Calculated properties

| formula | space group | system | theory | remark | result | measured |
|---|---|---|---|---|---|---|
| InAlSe₂ | C2/c | - | DFT-r2SCAN | - | volume per atom 27.3 Å^3/atom | - |
| Pt₃Ga | Pm3̄m | keeping the Pt₃Sn lattice | PET-MAD-S 1.6 (machine-learned potential) | without LO-TO splitting | top zone-centre optical mode 151 cm⁻¹ | - |
| Mo₃WO₁₂ | P1 | - | HLE17 | - | calculated minimum direct band gap 1.854 eV | - |
| CsCl-type RuSi | Pm-3m | - | GW (G₀W₀@PBE) | - | electronic density of states near the Fermi level (within about 0.2 eV) 0.147 states/eV per atom | - |
| CuHg₂GaTeSe₂S | P1 | - | vdW-DF-cx | doubtful: it includes the strain energy of another functional's geometry | ΔEf -0.25 eV per atom | - |
| Ir₂Ni₂GeSi | P4mm | - | DFT-PBEsol | - | elastic stiffness coefficient c33 391.2 GPa; elastic stiffness coefficient c44 46.16 GPa; Drude ħω_p (rms average over x, y and z) 3.430 eV; ab-plane unscreened plasma frequency 3.257 eV; c-axis Drude plasma frequency 3.753 eV; direction-averaged ρλ 11.54 10⁻¹⁶ Ω m² | - |
| IrPt₂Zn | P4/mmm | - | WC | - | electronic density of states near the Fermi level (within about 0.2 eV) 0.782 states/eV per atom; average electron speed at the Fermi level 4.435 10⁵ m/s | - |
| Al₂BP₃ | P3m1 | uniaxially strained by +3% along [0001] | DFT-PBEsol | - | calculated VBM–CBM gap 0.62 eV | - |
| SrCa₂SiCl₂ | Immm | - | rVV10 | - | volume per atom 27.8 Å^3/atom | - |
| PdCu₃ | P6₃/mmc | - | mBEEF | - | ΔEf -0.10 eV per atom | - |
| InGaAlP₃ | Cmc2₁ | - | DFT-PBEsol | - | aggregate compressional wave velocity VP 5.876 km s⁻¹; polycrystalline transverse sound velocity 3.261 km s⁻¹; elastic Debye temperature θD 386.8 K | - |
| In₃Ga₂P₂Sb₃ | R3m | - | DFT (LDA) | - | Hill shear modulus 27.07 GPa; modulus of elasticity (Hill average) 69.95 GPa; elastic stiffness coefficient c11 92.12 GPa; elastic stiffness coefficient c12 39.11 GPa; elastic stiffness coefficient c13 32.96 GPa; elastic stiffness coefficient c33 111.5 GPa | - |
| CsRbBr₂F₂ | I4mm | - | DFT-PBEsol | - | average high-frequency dielectric constant 2.921; isotropically averaged refractive index n(λ → ∞) 1.709; refractive index difference ne − no 0.433 | - |
| Er₂Ni₂Sn | Immm | - | DFT-HSE06 | not the ground state | electronic density of states near the Fermi level (within about 0.2 eV) 0.392 states/eV per atom; spin polarization near EF 13.36 %; maximum local spin moment 3.031 Bohr magnetons | - |
| SrCa | R3̄m | keeping the BaCa lattice | HSE03 | - | calculated VBM–CBM gap 0.00 eV | - |
| TaPt₄ | I4/m | - | DFT-PBEsol | - | volume per atom 15.3 Å^3/atom | - |
| In₅P₃As₂ | R3m | - | r2SCAN+rVV10 | - | calculated VBM–CBM gap 0.53 eV | In5P3As2 (alloy, F-43m): band gap 0.93 eV (film, 4 K, photoluminescence) |
| GaAl2N3 | P4/nmm | -1.2% biaxial strain in the (110) plane | PET-OMat-S+D3(BJ) (machine-learned potential) | - | energy relative to the unstrained structure 3.592 meV/atom; direction-averaged in-plane stress σip (positive for tension) -5.705 GPa | - |
| TiNiAl₂ | P4/mmm | - | TM | - | electronic density of states near the Fermi level (within about 0.2 eV) 0.488 states/eV per atom; average electron speed at the Fermi level 3.861 10⁵ m/s | - |
| TaWRu₄Ag₂ | C2/m | - | PET-MAD-S 1.6 (machine-learned potential) | - | B0 239 GPa | - |
| LaNiSi | Fdd2 | - | r2SCAN+rVV10 | - | volume per atom 20.2 Å^3/atom | - |
| BaCuSn₃ | I4mm | (100) biaxial strain, ε = +1% | DFT-r2SCAN | - | volume per atom 27.1 Å^3/atom | - |
| LiCdIrH₆ | F4̄3m | - | revTPSS | - | harmonic mean of the directional hole effective masses 0.791 m_0 | - |
| Ti₂WAu | Ama2 | - | vdW-DF-cx | doubtful: the average over energy may be far from the value at the Fermi level itself, and can even change the other way | electronic density of states near the Fermi level (within about 0.2 eV) 0.756 states/eV per atom | - |
| Mg₂AgGaSe₄ | I4̄2m | - | HLE17 | doubtful | harmonic mean of the directional hole effective masses 0.808 m_0 | - |
| HfZrO₄ | C2/m | keeping the HfTiO₄ lattice | HSE06+BSE | - | binding energy of the first direct exciton 0.558 eV; refractive index n at 589 nm with electron-hole interaction 2.085 | - |
| SiPtO₄ | P2/m | - | r2SCAN-L | - | electron band mass 0.72 m_0 | - |
| AuCu₄ | I4/mmm | - | DFT-HSE06 | - | volume per atom 13.2 Å^3/atom | - |
| HfTi₂SiO₈ | Cmm2 | - | DFT-HSE06 | - | a-axis length 6.391 angstrom; lattice parameter b 6.458 angstrom; cell parameter along the c axis 5.923 angstrom; ρ_calc 5.845 g/cm3; average nearest-neighbor distance ⟨dNN⟩ 1.867 angstrom; shortest Ti–neighbor distance in the first coordination shell 1.919 angstrom | - |
| Mg₂HfGeSe₆ | R3 | - | rMS-RPBEl | - | volume per atom 24.0 Å^3/atom | - |
| Mg₃Hf₂TiIr₃Ga₃ | Imm2 | (001) biaxial strain, ε = +3.6% | HISS | - | calculated VBM–CBM gap 1.53 eV | - |
| RbAg₂AuS₂ | C2/m | - | DFT-HSE06 | - | volume per atom 31.1 Å^3/atom | - |